First-principles data

[PBE+D3(BJ)] Mo3ReS7Se (P3m1): cell length a = 3.169 angstrom, cell length c = 24.08 angstrom, crystal density = 6.166 g cm⁻³, mean distance to the closest neighbouring atom = 2.409 angstrom, minimum first-shell coordination distance d_min of Re = 2.390 angstrom, maximum distance from Re to its first-shell neighbors = 2.391 angstrom
[PBE] SnSiGe2O8 (P-1): cell length a = 4.525 angstrom, unit cell dimension b = 5.361 angstrom, cell length c = 5.363 angstrom, crystal density = 5.834 g cm⁻³, mean distance to the closest neighbouring atom = 1.861 angstrom
[r2SCAN] MgCd2ZnO4 (Pm): cell length a = 5.481 angstrom, unit cell dimension b = 3.397 angstrom, cell length c = 6.005 angstrom, crystal density = 5.622 g cm⁻³, mean distance to the closest neighbouring atom = 2.026 angstrom, lattice angle β of the conventional cell = 90.11 degrees
[PBEsol] sinoite (disilicon dinitride oxide), +1.2% biaxial strain parallel to (001): cell length a = 9.038 angstrom, unit cell dimension b = 5.587 angstrom, cell length c = 4.849 angstrom, crystal density = 2.717 g cm⁻³, mean distance to the closest neighbouring atom = 1.676 angstrom, minimum first-shell coordination distance d_min of Si = 1.641 angstrom [measured: Si2N2O (Cmc21): a = 8.843, b = 5.473, c = 4.835 Å (on the paper's own axes); unstrained Si2N2O (Cmc21): density 2.8 g/cm³ (theoretical (fully dense) density)]
[PBE+U] Mg2 Mn1 O6 Ru1 (P21/c, No. 14): cell length a = 5.040 angstrom, unit cell dimension b = 5.239 angstrom, cell length c = 9.194 angstrom, lattice angle β of the conventional cell = 121.9 degrees
[PBE] Cr5 La1 Mg1 (Pnma, No. 62): cell length a = 8.838 angstrom, unit cell dimension b = 5.366 angstrom, cell length c = 10.32 angstrom
[PBEsol] Pt3Ni5Ge3Si5 (Pm): cell length a = 5.335 angstrom, unit cell dimension b = 3.478 angstrom, cell length c = 11.67 angstrom, crystal density = 9.489 g cm⁻³, mean distance to the closest neighbouring atom = 2.341 angstrom, lattice angle β of the conventional cell = 90.12 degrees
[PBEsol] ordered PdGe0.5Si0.5 (Pmn21, No. 31), under uniaxial strain of -0.75% in the [001] direction: cell length a = 3.503 angstrom, unit cell dimension b = 5.679 angstrom, cell length c = 6.109 angstrom, crystal density = 8.569 g cm⁻³, mean distance to the closest neighbouring atom = 2.460 angstrom, minimum first-shell coordination distance d_min of Si = 2.423 angstrom